1. Pb₃Sn₃Se₂Te₄ (space group No. 12), +3% (010) biaxial strain, out-of-plane dimension fixed: r²SCAN mean distance to the nearest neighbour 3.068 Å, shortest distance from Se to its first shell of neighbours 2.885 Å, longest distance from Se to its first shell of neighbours 3.412 Å
2. HgGaAlS₃Se (space group No. 1), (010) plane strained biaxially by -1%: HSE calculated band gap 2.56 eV
3. HfFe₄Pd (space group No. 216), +6.75% [110]/[001] shear strain: TM magnetic moment 1.46 μB/atom
4. Co₂HfGa (space group No. 123), (001) plane strained biaxially by -1.5%: r2SCAN-L volume 13.3 Å³/atom
5. LiIrS₂ (space group No. 156): GGA-PBEsol lowest optical phonon at the zone centre (negative if imaginary) 182.1 cm⁻¹
6. Cd₂Pb₂AsP₂Sb (space group No. 5): PET-OMat-S (machine-learned potential) (remark: without LO-TO splitting) highest zone-center phonon 257 cm-1
7. 2H-InCuO₂: GGA-PBEsol volume 13.7 Å³/atom [measured: InCuO2 (R-3m): volume 13.60 Å³/atom (diffraction)]
8. AuGeP (space group No. 160): B1WC volume 21.1 Å³/atom
9. fluorite-type CoSi₂ (space group No. 225), -3% axial strain along [111] at fixed cross-section: WC density of states within about 0.2 eV of the Fermi level 0.332 states/eV per atom, mean Fermi velocity 7.553 10⁵ m/s
10. Mg₂CdZn₃S₆ (space group No. 156): r²SCAN volume 21.5 Å³/atom
11. Ca₂SnSb₂ (space group No. 71): HSE volume 29.5 Å³/atom
12. Ag₂CdI₄ (space group No. 121): HISS calculated band gap 3.40 eV
13. AlIn₂Se₂S₂ (space group No. 12): HSE calculated band gap 0.00 eV
14. γ-KNO₃, (101̄0) plane strained biaxially by +1%: r²SCAN electron effective mass 2.73 m_e
15. BaSrCa₂O₈ (space group No. 12): r²SCAN mean distance from Sr to its 8 nearest neighbours 2.605 Å, mean distance from Ba to its 8 nearest neighbours 2.686 Å
16. BiGaF₆ (space group No. 148): GAM calculated band gap 5.11 eV